{"compound": "GaAl2BN4", "space_group": "No. 39", "method": "HSEsol", "theoretical band gap [eV]": 4.13}
{"compound": "(010) In3Ga3Sb2As4 surface", "space_group": "No. 8", "system": "12.8 Å thick film", "method": "PBEsol0", "theoretical band gap [eV]": 1.66}
{"compound": "Zn2SnO4", "space_group": "Pbam", "system": "(010) surface, 14.6 Å film", "method": "HSE06@PBE", "theoretical band gap [eV]": 3.13}
{"compound": "(010) IrTe2 surface", "space_group": "No. 12", "system": "6.0 Å thick film", "method": "RPBE", "theoretical band gap [eV]": 0.00, "experimental value": "bulk IrTe2 (C2/m): band gap = 0 eV (a metal, no gap)"}
{"compound": "ordered WGe0.5Si0.5", "space_group": "No. 187", "method": "DFT-PBEsol", "theoretical band gap [eV]": 0.00}
{"compound": "NbWSi4", "system": "(010) film, approximately 12 Å in thickness, {001}-oriented with respect to the parent tetragonal axes", "method": "DFT-r2SCAN", "theoretical band gap [eV]": 0.00}
{"compound": "(110) ScTaGe4 surface", "space_group": "No. 22", "system": "4.4 Å thick film", "method": "DFT-PBEsol", "theoretical band gap [eV]": 0.00}
{"compound": "thortveitite (Sc2Si2O7)", "space_group": "No. 12", "system": "(110) surface plane, 15.1 Å thick film", "method": "AM05", "theoretical band gap [eV]": 4.18}
{"compound": "4H-SnS2", "system": "sheet, 1 ML", "method": "r2SCAN+rVV10", "theoretical band gap [eV]": 1.87, "experimental value": "bulk SnS2 (4-layer polytype, P63mc): band gap = 2.22 eV (optical absorption)"}
{"compound": "Li2FeNiO4", "space_group": "No. 119", "method": "DFT (LDA)", "theoretical band gap [eV]": 0.00}
{"compound": "Zn4SO3", "space_group": "P-43m", "method": "DFT-PBE", "theoretical band gap [eV]": 0.42}
{"compound": "Na2Se3", "space_group": "Cmc21", "method": "GW (G₀W₀@PBE)", "theoretical band gap [eV]": 1.31}
{"compound": "Li3AgCl3Br", "space_group": "I4mm", "system": "(100) surface, 7.8 Å film", "method": "HSE06@PBE", "theoretical band gap [eV]": 4.29}
{"compound": "GeSb2S2Te2", "space_group": "No. 160", "system": "sheet, 1 ML", "method": "DFT (LDA)", "remark": "doubtful: the gap is so narrow that the bands may be crossed or inverted", "theoretical band gap [eV]": 0.11}
{"compound": "VN", "system": "(11-20) film, roughly 8 Å in thickness, outermost V sites occupied by W", "method": "RPBE", "remark": "doubtful", "theoretical band gap [eV]": 0.00}
{"compound": "ordered WS0.5Se1.5", "space_group": "No. 12", "system": "sheet, 2L", "method": "r2SCAN+D3(BJ)", "theoretical band gap [eV]": 1.52}
{"compound": "Zn2PI", "space_group": "R3m", "system": "sheet, 2 layers", "method": "HSE06@PBE", "theoretical band gap [eV]": 1.99}
{"compound": "CdHgZn2S4", "space_group": "P3m1", "system": "(11-20) surface, 10.0 Å film", "method": "DFT-PBE", "theoretical band gap [eV]": 1.46}
{"compound": "Cs2PbCdCl6", "space_group": "No. 123", "method": "DFT-PBE", "theoretical band gap [eV]": 2.01}
{"compound": "Nb2MnSi6", "space_group": "C222", "system": "(001) surface, 6.5 Å film", "method": "DFT-PBE", "theoretical band gap [eV]": 0.00}
{"compound": "MgZnSe2", "space_group": "P63mc", "system": "(10-10) surface, 3.6 Å film", "method": "DFT (LDA)", "theoretical band gap [eV]": 2.30}
{"compound": "(110) CuSn4 surface", "space_group": "No. 68", "system": "8.3 Å thick film", "method": "DFT-r2SCAN", "theoretical band gap [eV]": 0.00}
{"compound": "MgSn2Ge3O6", "space_group": "No. 25", "method": "HSEsol", "theoretical band gap [eV]": 1.33}
{"compound": "ScCrFeCoO6", "space_group": "No. 146", "method": "PBEsol+U", "theoretical band gap [eV]": 0.00}
{"compound": "TlYS2", "space_group": "R-3m", "system": "(11-20) surface, 4.0 Å film", "method": "DFT-PBEsol", "theoretical band gap [eV]": 2.43}
{"compound": "2H-MoTe2", "space_group": "P63/mmc", "system": "sheet, 3 layers", "method": "DFT-PBE", "theoretical band gap [eV]": 0.85, "experimental value": "MoTe2 (P63/mmc): optical gap = 1.1 eV (nanostructure, 1 layer, absorption spectrum)"}
{"compound": "TaSe2", "space_group": "No. 194", "system": "sheet, 2L", "method": "WC", "theoretical band gap [eV]": 0.00, "experimental value": "bulk TaSe2 (P63/mmc): band gap = 0 eV (a metal, no gap)"}
{"compound": "KAlTe2", "space_group": "I4/mcm", "method": "HSE06@PBE", "theoretical band gap [eV]": 2.35}
{"compound": "BiSb3Se2Te3S", "space_group": "No. 8", "method": "HSE06@PBE", "remark": "doubtful: the step to a band edge, which was taken from another method's bands, may not hold here", "theoretical band gap [eV]": 0.00}
{"compound": "ottemannite Sn2S3", "method": "HSE06@PBE", "theoretical band gap [eV]": 1.03, "experimental value": "band gap = 1.1 eV (single crystal, 300 K, indirect, XPS and IPES)"}
{"compound": "PtNiGeSi", "space_group": "P21/m", "system": "(010) surface, 3.5 Å film", "method": "optB88-vdW", "theoretical band gap [eV]": 0.00}
{"compound": "InSbTe3", "system": "sheet", "method": "DFT-HSE06", "theoretical band gap [eV]": 0.66}